First-principles data

At the r2SCAN0 level, neutral antisite P on the Ga sublattice (P$_{Ga}$) (site 3 of 3) in InGa$_5$P$_6$ (space group #25) (periodic cell with 24 atoms) (remark: doubtful) shows a theoretical largest eigenvalue gap in the neighborhood of the Fermi level of 0.729 eV. At the BEEF-vdW level, the (10-11) surface of Pt2Cu (space group R-3m) (11.6 Å film) shows a density of states within about 0.2 eV of the Fermi energy of 1.081 states/eV per atom. According to GGA-PBEsol, W substituting for Mo (14-fold site) in Nb4Mo3Fe (space group Pmmm) (1 in 12) has a density of states within about 0.4 eV of the Fermi energy of 0.702 states/eV per atom, a spin polarisation of the electronic states near the Fermi level of 7.11 % and a maximum spin magnetic moment on a single atom of 0.529 μ_B. At the r²SCAN level, substitutional S on the Cl site (S$_{Cl}$) in K$_4$HClBr$_2$ (space group #10) (1-in-4 replacement) shows a total spin moment per cell of 1 μ_B. According to r²SCAN, substitutional Mn on the Ni site (Mn$_{Ni}$) (next to 6 Te) in Ni$_2$SbTe$_3$ (space group #164) (1-in-12 replacement) has a density of states within about 0.4 eV of the Fermi energy of 0.472 states/eV per atom, a spin polarisation of the electronic states near the Fermi level of 6.43 %, a total spin moment per cell of 4.225 μ_B and a maximum spin magnetic moment on a single atom of 4.067 μ_B. At the rMGGAC level, a (010) thin film of magnesium telluride (thickness: approx. 14 Å) shows an ionisation energy of 6.36 eV. At the PET-MAD-S 1.6 (machine-learned potential) level, γ-CsPbI3 (space group Pnma) shows a heat of formation of -1.36 eV/atom. Measurements on it find a formation enthalpy of -538.9 kJ/mol (solution calorimetry in DMSO). At the r2SCAN+rVV10 level, an atomically thin sheet of o-silicon diphosphide (space group #62) (3L) (remark: doubtful) shows an average electron effective mass of 0.25 m_0. According to SevenNet-0 (machine-learned potential), HfPt$_2$O$_6$ (space group #162) has a lowest zone-centre optic mode frequency (negative when imaginary) of 99.78 cm⁻¹. According to HSEsol, the (11$\bar{2}$0) facet of CoAuSn$_4$ (space group #166) (13.4 Å thick film) has an E$_{vac}$ − E$_F$ of 4.48 eV. According to GGA-PBEsol, LiTiFePt (space group F-43m) has a cell parameter a of 5.907 Å, a density of 9.854 g cm⁻³, a ⟨d$_{NN}$⟩ of 2.558 Å and a minimum interatomic distance of 2.558 Å. At the HSE level, substitutional Ag on the Fe site (Ag$_{Fe}$) in K$_2$FeGeTe$_4$ (space group #121) (1-in-4 replacement) (remark: doubtful) shows a theoretical largest eigenvalue gap in the neighborhood of the Fermi level of 0.889 eV and a theoretical E$_{gap}$ (HOMO-LUMO) of 0.889 eV. At the r2SCAN+SOC level, Au5Sn (space group R32) shows a density of states within about 0.4 eV of the Fermi energy of 0.283 states/eV per atom. According to PET-OMat-S (machine-learned potential), neutral antisite Ni on the Zn sublattice (Ni$_{Zn}$) in BaNi$_3$Zn$_2$ (space group #191) (36-atom host supercell, chemical potentials taken from the elemental phases) has a defect formation energy of 0.56 eV. According to HSE, the (11$\bar{2}$0) facet of LaYSeS (space group #160) (12.1 Å thick film) has a density of states within about 0.2 eV of the Fermi energy of 0.346 states/eV per atom. According to LDA, Au$_2$AlGaGe$_2$Se$_8$ (space group #5) (remark: doubtful: it includes the strain energy of another functional's geometry) has an enthalpy of mixing ΔH$_{mix}$ from the I$\bar{4}$ end members AuGaGeSe$_4$ and AuAlGeSe$_4$ of 0.299 meV atom⁻¹.